- perovskite rubidium calcium hydride: optB88-vdW V/N 18.2 Å³/atom; vs expt.: volume = 18.80 Å³/atom (diffraction)
- TaSi (P2₁3): PET-OMAD-S (machine-learned potential) compression modulus 187 GPa
- TiAl₂MgO₆ (R3): DD-PBE0 calculated Eg^dir 6.248 eV
- Zn₂CdSSe₂ (Cm): AM05 effective mass of electrons 0.10 m_e
- TaNb2Ge6 (C222): PBEsol+DMFT largest paramagnetic-state d-shell local moment at long times 0.083 Bohr magnetons, maximum instantaneous local moment of a d shell 1.727 Bohr magnetons, quasiparticle mass enhancement 1.050
- ZnN₆ (P2₁/c), uniaxially strained by +0.75% along [010]: DD-r²SCANH calculated band-gap energy 6.61 eV
- Hf₂ScN₂ (Immm): DFT (PBEsol) room-temperature resistivity 26.5 μΩ-cm
- Cd₄BeMgSe₂Te₄ (C2), uniaxially strained by -1% along [010]: r2SCAN meta-GGA (remark: without LO-TO splitting) top zone-centre optical mode 409 cm-1
- FeCaF₆ (R3̄): r2SCAN meta-GGA ΔHf -2.94 eV per atom
- FeS (P63/mmc): DFT (PBEsol) (remark: without LO-TO splitting) top zone-centre optical mode 359 cm-1
- NiIrMnTa (Pmmm): r²SCAN-L calculated band-gap energy 0.00 eV
- CF₅NS₂ (P1̄), at p = 3 GPa: HSE06+D3(BJ) (remark: without LO-TO splitting) top zone-centre optical mode 2020 cm-1